Calculated properties

[r2SCAN meta-GGA] TaCo3S4 (P-43m, No. 215), in the unit cell of VCo3S4 (remark: without LO-TO splitting): highest zone-center phonon = 432 cm-1
[r2SCAN meta-GGA] bct indium metal, +2% strain along [001], no Poisson relaxation: resistivity from phonons at 300 K (in the basal plane) = 10.91 μΩ cm, resistivity from phonons at 300 K (along c) = 11.18 μΩ cm, electron-phonon coupling constant λ = 1.224, electrons' mean free path at 300 K = 7.223 nm [expt.: unstrained In (I4/mmm): resistivity = 8.33 μΩ cm (in the basal plane, 298 K), electron–phonon coupling constant = 0.805 (inversion of superconducting tunnelling spectra); unstrained In (tetragonal, I4/mmm): resistivity = 8 μΩ cm (single crystal, along c, 298 K)]
[HSEsol] Ca2CuO3 (dicalcium cuprate) (Immm, No. 71): volume = 12.1 Å³/atom [expt.: volume = 12.56 Å³/atom (diffraction)]
[HISS] TiV2Ru (F-43m, No. 216), external pressure of 9 GPa: lowest optical phonon at the zone centre (negative if imaginary) = 217.6 cm⁻¹
[HSE06 hybrid DFT] PbInFeF6 (P3m1, No. 156): theoretical band gap = 2.16 eV
[vdW-DF2] IrIn2 (C2/m, No. 12): volume = 24.0 Å³/atom
[GGA-PBEsol] AgSc2Au (Fm-3m, No. 225): volume = 19.1 Å³/atom
[MGGAC] ZnInF5 (C2/c, No. 15) (remark: doubtful): hole mass (harmonic mean over directions) = 2.053 m_e
[r2SCAN meta-GGA] HfNbCu (P4/nmm): density = 10.83 g/cm³, mean distance to the nearest neighbour = 2.729 Å, lattice constant a = 3.325 Å, lattice constant c = 9.286 Å, mean distance from the Cu site to its 14 nearest neighbours = 2.932 Å
[SCAN+rVV10] Nb2CrMn (Fm-3m, No. 225), +2% [001] uniaxial strain: density of states within about 0.2 eV of the Fermi level = 0.826 states/eV per atom, mean Fermi velocity = 4.102 10⁵ m/s, energy relative to the unstrained cell = 5.876 meV/atom, uniaxial stress, positive in tension = 6.777 GPa
[HSE06+D3] YClBr2 (C2/m), +0.75% biaxial strain in the (001) plane (remark: without LO-TO splitting): highest zone-center phonon = 259 cm-1
[PET-OMAD-S (machine-learned potential)] alpha-germanium(II) telluride (R3m, No. 160), +3% [11-20] uniaxial strain: energy relative to the unstrained cell = 3.987 meV/atom, uniaxial stress, positive in tension = 1.594 GPa
[HSE06+D3] CClF3 (Freon 13) (Cmc2_1, No. 36), external pressure of 8 GPa: lowest optical phonon at the zone centre (negative if imaginary) = 66.30 cm⁻¹
[HSE06+D3(BJ)] beta-mercury(II) sulfide: theoretical band gap = 0.43 eV [expt.: HgS (F-43m): optical gap = 0.54 eV (film, absorption edge from transmission and reflection)]
[r2SCAN meta-GGA] Zr3Pd4As4 (I-42m, No. 121) (remark: without LO-TO splitting): highest zone-center phonon = 237 cm-1
[HSE06 hybrid DFT] HgInGaTe4 (I-4): electron effective mass = 0.12 m_e